rock-salt scandium monosulphide
functional: PBEsol
remark: doubtful
electron-phonon coupling constant λ: 0.784
experiment: electron–phonon coupling constant = 0.61 (rocksalt, ceramic, by McMillan's formula, specific heat with McMillan formula)